When Mg2HgO3 (P42/mmc) is calculated with PET-MAD-S 1.6 (machine-learned potential), the lowest optical phonon at the zone centre (negative if imaginary) is -49.81 cm⁻¹. Measurements on Ta2Se3 (P21/m) find a = 6.495, b = 3.408, c = 9.206 Å (cell quoted from ICSD 42982, on the paper's own axes). Measurements on unstrained Ta2Se3 (Mo2S3 type, P21/m) find a density of 10.04 g/cm³ (X-ray density, X-ray diffraction). We ran DFT (r2SCAN) on Ta$_2$Se$_3$ (P2$_1$/m) (-1% (010) biaxial strain) and found that its lattice constant a is 6.547 Å, its lattice constant b is 3.450 Å, its lattice constant c is 9.177 Å, its density is 9.907 g/cm³, its mean distance to the nearest neighbour is 2.568 Å and its shortest distance from Se to its first shell of neighbours is 2.507 Å.